Simulation summary

alpha-copper(I) tetrabromoaluminate by DFT-HSE06 => calculated E_gap 3.9 eV [expt.: optical gap 4.39 eV (powder, diffuse reflectance onset)]
CsClF₆ (R3̄), neutral H interstitial defect, 24-site supercell, all Δμ = 0 relative to the elemental phases by DFT-PBEsol => ΔE_f -1.9 eV
Y₁₀Ga₃As₃ (P6̄2m), substitutional Hf on the Y site (8-fold site), Hf doping level: 10% by DFT-PBEsol => D(E) averaged from about 0.4 eV below to about 0.4 eV above E_F 0.803 states/eV per atom
MgCdSSe (P3m1) by HSE12 => calculated E_gap 3.1 eV
La₂PdAu₃Ge₄ (C222) by DFT-r2SCAN => D(E) averaged from about 0.4 eV below to about 0.4 eV above E_F 0.385 states/eV per atom
Ge₄Se₇O (P1) by MACE-MPA-0 (machine-learned potential) => formation energy from the elements -0.4 eV atom⁻¹
Na₂H₂Ni₃P₂O₁₀ (P1̄), substitutional S on the O site (site 3 of 4), 1/20 substitution by DFT-r2SCAN => lattice parameter along the a axis 5.050 angstrom, unit-cell parameter b 5.676 angstrom, c-axis lattice parameter 7.675 angstrom, mean separation between the doped site and its nearest neighbour (NN) 2.043 angstrom, atomic volume change ΔΩ/Ω_0 3.714 %
BaMg₂Ag₂Ga₂ (R3̄m), (101̄1) surface plane, film thickness 11.6 Å by DFT-HSE06 (remark: doubtful: it includes the strain energy of another functional's geometry) => E_surf 0.9 J m⁻²
In3Ga2P3Sb2 (Cm) by DFT-HSE06 => calculated largest energy gap near the Fermi level 0.662 eV, calculated energy gap between occupied and unoccupied states 0.662 eV
Co2AlGe (P4/mmm), Si substituting for Ge, 1 in 8 by PET-OMat-S (machine-learned potential) => substitution energy -0.8 eV
HfNi₃Ge₂ (P6₃/mmc), (101̄0) surface plane, film thickness 3.5 Å by DFT-PBEsol => WF 4.6 eV
V3Al (Pm-3n) by DFT-PBEsol => lattice parameter along the a axis 4.752 angstrom [expt.: a = 4.83 Å (X-ray powder diffraction)]